DFT results

formula & space group & system & measured & theory & remark & result \\
\hline
Al$_2$GaScN$_4$ & #65 & ε_[100] = +1.2%, uniaxial & - & r²SCAN & - & lattice constant a 6.029 Å; lattice constant b 8.369 Å; lattice constant c 3.007 Å; density 4.918 g/cm³; mean distance to the nearest neighbour 2.080 Å; shortest distance from Ga to its first shell of neighbours 2.042 Å \\
WGe$_2$ & #139 & biaxially strained by +1% in the (001) plane & WGe2 (MoSi2 type, I4/mmm): a = 3.32, c = 8.192 Å (Ge-rich limit of homogeneity range, quenched from 77 kbar synthesis, X-ray powder diffraction); unstrained WGe2 (MoSi2 type, I4/mmm): density 12.1 g/cm³ (X-ray density, Ge-rich limit of homogeneity range, X-ray powder diffraction) & r²SCAN & - & lattice constant a 3.356 Å; lattice constant c 8.145 Å; density 11.91 g/cm³; mean distance to the nearest neighbour 2.668 Å; shortest distance from W to its first shell of neighbours 2.716 Å; longest distance from W to its first shell of neighbours 2.751 Å \\
RhFeBaP$_2$ & #119 & ε_[001] = +0.5%, uniaxial & - & r²SCAN & - & lattice constant a 3.871 Å; lattice constant c 12.65 Å; density 6.271 g/cm³; mean distance to the nearest neighbour 2.490 Å; shortest distance from Ba to its first shell of neighbours 3.379 Å; longest distance from Ba to its first shell of neighbours 4.346 Å \\
Pb$_2$SrO$_2$I$_2$ & #12 & biaxially strained by +3% in the (001) plane & - & r2SCAN+rVV10 & - & lattice constant a 13.81 Å; lattice constant b 4.225 Å; lattice constant c 8.709 Å; density 6.426 g/cm³; mean distance to the nearest neighbour 2.558 Å; shortest distance from I to its first shell of neighbours 3.250 Å \\
CoAsTe & #31 & - & - & r²SCAN & - & lattice constant a 3.726 Å; lattice constant b 4.959 Å; lattice constant c 5.984 Å; density 7.854 g/cm³; mean distance to the nearest neighbour 2.423 Å \\
Ca4TeSeF4 & Cmmm & +2% biaxial strain in the (001) plane & - & HSE & - & lattice constant a 5.602 Å; lattice constant b 12.66 Å; lattice constant c 5.408 Å; density 3.834 g/cm³; mean distance to the nearest neighbour 2.534 Å; shortest distance from F to its first shell of neighbours 2.346 Å \\
infinite-layer CuSrO$_2$ & - & - & a = 3.925 Å (synthesised at high pressure and temperature); CuSrO2 (Cmcm): density 5.32 g/cm³ (single crystal, X-ray density) & r²SCAN & - & lattice constant a 3.907 Å; lattice constant c 3.447 Å; density 5.782 g/cm³; mean distance to the nearest neighbour 2.116 Å \\
YLa$_2$Mg & #99 & biaxially strained by +1.6% in the (001) plane & - & r²SCAN & - & lattice constant a 3.839 Å; lattice constant c 8.987 Å; density 4.901 g/cm³; mean distance to the nearest neighbour 3.425 Å; shortest distance from Y to its first shell of neighbours 3.288 Å; longest distance from Y to its first shell of neighbours 3.839 Å \\
YTeBr & #59 & biaxially strained by -1% in the (001) plane & - & HSE06+D3 & - & lattice constant a 4.179 Å; lattice constant b 6.018 Å; lattice constant c 8.316 Å; density 4.707 g/cm³; mean distance to the nearest neighbour 2.874 Å; shortest distance from Y to its first shell of neighbours 2.802 Å \\
Sn$_2$CdBeAs$_4$ & #82 & - & - & r²SCAN & - & lattice constant a 5.842 Å; lattice constant c 11.78 Å; density 5.440 g/cm³; mean distance to the nearest neighbour 2.420 Å \\
SrSe$_2$ & #12 & - & - & GGA-PBEsol & doubtful: a label or description may not fit the structure that was computed & lattice constant a 6.015 Å; β of the conventional cell 112.9 ° \\
MoBa$_3$O$_6$ & #12 & biaxially strained by +1.5% in the (001) plane & - & r²SCAN & - & lattice constant a 10.66 Å; lattice constant b 6.182 Å; lattice constant c 6.286 Å; density 5.877 g/cm³; mean distance to the nearest neighbour 2.145 Å; shortest distance from O to its first shell of neighbours 1.929 Å \\
Fe$_9$Ge & #12 & - & Fe0.9Ge0.1 (α solid solution, Im-3m): density 7.97 g/cm³ (heat treated at 1000 C) & r²SCAN & - & lattice constant a 12.20 Å; lattice constant b 4.043 Å; lattice constant c 4.974 Å; density 8.094 g/cm³; mean distance to the nearest neighbour 2.466 Å; β of the conventional cell 105.8 ° \\
HfSiO4 & I41/amd & -1% uniaxial strain along [110] & HfSiO4 (zircon-type tetragonal, I41/amd): a = 6.571, c = 5.972 Å (ceramic, 300 K, X-ray diffraction); unstrained HfSiO4 (tetragonal, I41/amd): density 7 g/cm³ (298 K) & r²SCAN & - & lattice constant a 6.569 Å; lattice constant c 5.979 Å; density 6.967 g/cm³; mean distance to the nearest neighbour 1.704 Å; shortest distance from O to its first shell of neighbours 1.622 Å; longest distance from O to its first shell of neighbours 1.622 Å \\
epsilon-InAu$_3$ & - & ε_[001] = -3%, uniaxial & InAu3 (Pmmn): a = 4.746, b = 5.864, c = 5.168 Å (X-ray diffraction, on the paper's own axes) & r²SCAN & doubtful: the k-mesh, or the interpolation on it, may be too coarse & lattice constant a 4.720 Å; lattice constant c 5.055 Å \\
SrMg2Sn2 & I4/mmm & +2.4% uniaxial strain along [110] & - & r²SCAN & - & lattice constant a 4.803 Å; lattice constant c 12.33 Å; density 4.364 g/cm³; mean distance to the nearest neighbour 3.044 Å; shortest distance from Sr to its first shell of neighbours 3.637 Å; longest distance from Sr to its first shell of neighbours 3.908 Å \\
Ga2BP3 & Imm2 & - & - & r²SCAN & - & lattice constant a 3.609 Å; lattice constant b 10.89 Å; lattice constant c 5.210 Å; density 3.945 g/cm³; mean distance to the nearest neighbour 2.113 Å \\
LaYSb & P4/nmm & - & - & r²SCAN & - & lattice constant a 4.618 Å; lattice constant c 8.846 Å; density 6.155 g/cm³; mean distance to the nearest neighbour 3.303 Å; mean distance from Sb to its 9 nearest neighbours 3.329 Å \\
NiLaN & #131 & - & - & r²SCAN & - & lattice constant a 3.690 Å; lattice constant c 7.247 Å; density 7.122 g/cm³; mean distance to the nearest neighbour 2.092 Å \\
Cs2KAlCl6 & Fm-3m & - & - & r²SCAN & - & lattice constant a 10.64 Å; density 2.999 g/cm³; mean distance to the nearest neighbour 2.690 Å \\
LiIn2SbTe2 & I-4m2 & -1.5% biaxial strain in the (110) plane & - & HSE & - & lattice constant a 4.562 Å; lattice constant c 19.18 Å; density 5.106 g/cm³; mean distance to the nearest neighbour 2.768 Å; shortest distance from Li to its first shell of neighbours 2.730 Å; longest distance from Li to its first shell of neighbours 2.730 Å \\
SnSb$_2$Te$_4$ & #166 & biaxially strained by -1.2% in the (0001) plane & unstrained SnSb2Te4 (R-3m): a = 4.296, c = 41.542 Å (powder X-ray diffraction at room temperature); unstrained SnSb2Te4 (trigonal, R-3m): density 6.493 g/cm³ (calculated from lattice parameters) & r2SCAN+rVV10 & - & lattice constant a 4.281 Å; lattice constant c 42.69 Å; density 6.417 g/cm³; mean distance to the nearest neighbour 3.042 Å; shortest distance from Sn to its first shell of neighbours 3.116 Å; longest distance from Sn to its first shell of neighbours 3.116 Å \\
Zn5S2Te3 & R3m & - & - & r²SCAN & - & lattice constant a 4.129 Å; lattice constant c 50.52 Å; density 5.167 g/cm³; mean distance to the nearest neighbour 2.458 Å \\
Li$_5$NBr$_2$ & #71 & P = 12 GPa & Li5NBr2 (Immm): a = 6.024, b = 11.796, c = 3.907 Å (powder X-ray diffraction, on the paper's own axes) & r²SCAN & - & lattice constant a 3.702 Å; lattice constant b 5.459 Å; lattice constant c 10.49 Å; density 3.265 g/cm³; mean distance to the nearest neighbour 1.969 Å; shortest distance from N to its first shell of neighbours 1.814 Å \\
Al$_3$PAs$_2$ & #156 & P = 1.5 GPa & - & r²SCAN & - & lattice constant a 3.941 Å; lattice constant c 9.657 Å; density 3.346 g/cm³; mean distance to the nearest neighbour 2.398 Å; shortest distance from P to its first shell of neighbours 2.359 Å; longest distance from P to its first shell of neighbours 2.392 Å \\
Mg6SSe2Te3 & Pm & -1.2% biaxial strain in the (100) plane & - & r²SCAN & - & lattice constant a 7.623 Å; lattice constant b 4.305 Å; lattice constant c 10.51 Å; density 3.461 g/cm³; mean distance to the nearest neighbour 2.585 Å; shortest distance from S to its first shell of neighbours 2.469 Å \\
TeS$_2$ & #164 & biaxially strained by +1.5% in the (0001) plane & - & r2SCAN+D3(BJ) & - & lattice constant a 3.846 Å; lattice constant c 5.797 Å; density 4.286 g/cm³; mean distance to the nearest neighbour 2.691 Å; shortest distance from Te to its first shell of neighbours 2.691 Å; longest distance from Te to its first shell of neighbours 2.691 Å \\
PtZrSe$_2$Te$_2$ & #6 & - & - & r2SCAN+D3(BJ) & - & lattice constant a 6.169 Å; lattice constant b 3.866 Å; lattice constant c 6.437 Å; density 7.569 g/cm³; mean distance to the nearest neighbour 2.612 Å; mean distance from Pt to its 6 nearest neighbours 2.658 Å \\
SnGe & #164 & P = 1 GPa & - & r²SCAN & - & lattice constant a 4.282 Å; lattice constant c 7.175 Å; density 5.578 g/cm³; mean distance to the nearest neighbour 2.609 Å; shortest distance from Sn to its first shell of neighbours 2.643 Å; longest distance from Sn to its first shell of neighbours 2.736 Å \\
Al$_2$Ga$_2$P$_3$Sb & #156 & - & - & r²SCAN & - & lattice constant a 3.970 Å; lattice constant c 13.12 Å; density 3.784 g/cm³; mean distance to the nearest neighbour 2.401 Å \\
MgBa$_2$B$_2$O$_6$ & #166 & - & a = 5.343, c = 16.52 Å (X-ray diffraction) & r²SCAN & - & lattice constant a 5.352 Å; lattice constant c 16.57 Å; density 5.050 g/cm³; mean distance to the nearest neighbour 1.698 Å; mean distance from B to its 3 nearest neighbours 1.386 Å \\
BaSbAs & #156 & - & - & r²SCAN & - & lattice constant a 4.855 Å; lattice constant c 4.822 Å; density 5.636 g/cm³; mean distance to the nearest neighbour 3.066 Å \\